Calculated properties

D022 NbPd3 (space group No. 139)
functional: mBEEF
cell volume per atom: 15.0 Å³/atom
observed: volume = 15.01 Å³/atom (diffraction)

O9Sr3Ta2Ti (space group No. 164), under uniaxial strain of -0.8% in the [11-20] direction
functional: DFT (LDA)
density of states within about 0.4 eV of the Fermi energy: 0.205 states/eV per atom
E_strain: 0.620 meV/atom
uniaxial normal stress (compression negative): -2.053 GPa